First-principles data

When ordered W0.5Mo0.5Se2 [Pmma, No. 51] is calculated with r2SCAN meta-GGA, the mh* along the heaviest direction is 1.03 m₀, the vertical energy spacing from the valence band edge to the next band below is 0.82 eV, the smallest vertical gap to the next band up among states near the conduction band edge is 0.02 eV, the closest approach in energy of the top valence band to the next lower band around the VBM is 0.31 eV and the averaged effective mass of the heavier carrier type (electron or hole) is 1.02 m₀.

Experimentally, KBF4 (Pnma) has a density of 2.505 g/cm³ (293 K). We ran r2SCAN+rVV10 on KBF4 [F-43m] and found that its density is 2.34 g cm⁻³, its energy relative to competing phases is 69 meV per atom and its cohesive energy of the solid is 5.01 eV/atom.

When NaCl-type holmium bismuthide is calculated with r2SCAN meta-GGA (remark: 4f moments left out), the magnetic moment is 0.00 Bohr magnetons per atom.

When BaPb2F6 [P-3m1, No. 164] is calculated with r2SCAN meta-GGA, the volume is 18.1 Å³ per atom.

When AuGa4 [I4/mmm, No. 139] is calculated with r2SCAN meta-GGA, the E_f is -0.05 eV/atom.

We ran DFT (PBE) on NbPdCu4 [F-43m, No. 216] and found that its magnetic moment is 0.00 Bohr magnetons per atom.

As measured, Ba2ScSbO6 (Fm-3m) has a band gap of 4.2 eV (powder, diffuse reflectance). When Ba2ScSbO6 [Fm-3m] is calculated with HSE06 hybrid DFT, the theoretical band gap is 5.46 eV.

When HgPSe2S [P-1, No. 2] is calculated with rev-vdW-DF2, the theoretical band gap is 1.06 eV.

When KAlSn [P4/nmm, No. 129] (pair: Al Sn) is calculated with PET-MAD, in a cluster expansion on structures that the potential relaxed and DFT didn't (remark: or higher), the temperature of complete disorder from a cluster expansion fitted to a machine-learned potential is 4000 K.

When Li2B5N5(BH4)2 [P1] is calculated with the Bethe-Salpeter equation (on r2SCAN's bands), the Bethe-Salpeter binding energy Eb of the first singlet exciton is 1.113 eV, the energy of the first bright exciton relative to the lowest singlet exciton is 0.000 meV, the offset above S1 of the lowest singlet exciton that is not optically dark is 0.000 meV, the total oscillator strength f_tot of the first bright exciton is 5.51 per nm³, the polarization-maximized oscillator strength of the lowest bright excitonic transition is 16.5 per nm³ and the ΔEST is 104.7 meV.

We ran r2SCAN meta-GGA on LiZrSb [P6_3/mmc, No. 194] and found that its E_f is -0.59 eV/atom.

We ran HSE06 hybrid DFT on Na2LiCu3Se3 [Imm2, No. 44] and found that its magnetic moment is 0.00 Bohr magnetons per atom.

When Na2TiO2S [C2/c] is calculated with HSE06 hybrid DFT (remark: without LO-TO splitting), the highest optical phonon frequency at Γ is 718 cm-1.

We ran DFT (PBEsol) on LaY [I4_1/amd, No. 141] and found that its electron-phonon-coupling-weighted log-average phonon energy is 7.7 meV, its London magnetic penetration depth of the defect-free crystal is 77 nm, its ξ0 (clean limit) is 15 nm, its superconducting gap variation over the Fermi surface is 20 % and its λ × mean-squared phonon energy is 111 meV².

When KInW2O8 (P-3c1) is measured, the volume is 17.56 Å³/atom (diffraction). We ran r2SCAN meta-GGA on KInW2O8 [P-3m1] and found that its volume is 17.8 Å³ per atom.

When OsSi2 (Cmce) is measured, the formation enthalpy is -114.7 kJ/mol. When OsSi2 (osmium disilicide) [I4/mmm, No. 139] (non-spin-polarized) is calculated with r2SCAN meta-GGA, the E_f is 0.09 eV/atom.

We ran DFT (PBEsol) on CaNi2Si2 [I4/mmm, No. 139] and found that its electron-phonon resistivity at 300 K is 12.6 micro-ohm cm.

When InSb (F-43m) is measured, the density is 5780 kg/m³, or 5.78 g/cm³ (zincblende, 298 K) and the cohesive energy is 523 kJ/mol (enthalpy of atomization). We ran r2SCAN meta-GGA on InSb (indium antimonide) and found that its density is 5.58 g cm⁻³, its energy relative to competing phases is -233 meV per atom, its cohesive energy of the solid is 2.72 eV/atom and its density of states at the Fermi energy is 0.00 per eV per atom.

We ran PET-MAD, in a cluster expansion on structures that the potential relaxed and DFT didn't on ScMgCu4 [F-43m, No. 216] (pair: Mg Sc) and found that its critical temperature for disordering predicted by a machine-learned interatomic potential's cluster expansion is 1847 K, its temperature of complete disorder from a cluster expansion fitted to a machine-learned potential is 2029 K, its fraction of antisite defects at 1000 K (ML potential cluster expansion) is 1.2 % and its ordering energy from an MLIP-based cluster expansion is 32 meV per atom.

We ran DFT-LDA on Co2B (dicobalt boride) [I4/mcm, No. 140] and found that its E_f is -0.33 eV/atom.

We ran r2SCAN with spin-orbit coupling on BaMgGe [P4/nmm, No. 129] and found that its E_inv (r2SCAN, negative for inverted bands) is -0.47 eV.

When YNiCu4 [P-6m2, No. 187] is calculated with r2SCAN+rVV10, the magnetic moment is 0.00 Bohr magnetons per atom.

Measurements on Li2BaSnS4 (I-42m) find a band gap of 3.07 eV (tetragonal). We ran HSE06 hybrid DFT on Li2BaSnS4 [I-42m, No. 121] and found that its theoretical band gap is 3.59 eV.

We ran r2SCAN, Reuss's bound at 300 K on DyPtGa [Pnma, No. 62] and found that its BR (300 K, r2SCAN) is 117.3 GPa.

We ran HSE06 hybrid DFT on Cu6Hg3As4S12 [R3] and found that its E_f is -0.28 eV/atom.

We ran r2SCAN meta-GGA on Zr2Ru2SbTe [P-4m2, No. 115] and found that its E_f is -0.74 eV/atom.

We ran r2SCAN meta-GGA on Mg2Pt3O8 [P6_3mc, No. 186] and found that its theoretical band gap is 1.54 eV.

When NbO2(ClO2) [P2_1, No. 4] is calculated with DFT (PBEsol), the high-frequency dielectric constant ε∞ is 5.00, the lowest optical phonon frequency ω_opt(Γ) is 43 cm-1, the ω_max(Γ) with LO–TO splitting is 913 cm-1, the combined spectral width of the hyperbolic regions is 650 cm-1 and the lowest polar phonon frequency is 43 cm-1.

When NaLiB2O4 [R3] is calculated with r2SCAN meta-GGA, the magnetic moment is 0.00 Bohr magnetons per atom.

When GeAs2Te4 [R-3m] is calculated with r2SCAN meta-GGA, the volume is 28.6 Å³ per atom.

When CaAuAl [Pnma, No. 62] is calculated with a learned potential, quasi-harmonic to first order, on a structure that the potential relaxed and DFT didn't, the orientationally averaged coefficient of linear thermal expansion α at 300 K from a machine-learned interatomic potential is 14.7 ppm/K, the average coefficient of linear thermal expansion between 300 and 1000 K from a machine-learned interatomic potential is 15.3 ppm/K, the Grüneisen parameter γ at 300 K (MLIP) is 1.76, the constant-volume temperature derivative of pressure at 300 K from a machine-learned force field is 3.26 MPa/K, the a-axis CTE at 300 K (MLIP) is 17.2 ppm/K and the b-axis CTE at 300 K (ML potential) is 9.7 ppm/K.

When Tm3ScNi8Sn4 [Pm-3m] is calculated with PBEsol, quasi-harmonic to first order, the mean linear thermal expansivity at 300 K calculated with the PBEsol functional is 16.1 ppm/K, the linear thermal expansivity α averaged from 300 K to 1000 K using the PBEsol functional is 16.6 ppm/K, the mode-averaged Grüneisen parameter at 300 K calculated with the PBEsol functional is 2.44 and the PBEsol temperature derivative of pressure at constant volume at 300 K is 6.35 MPa/K.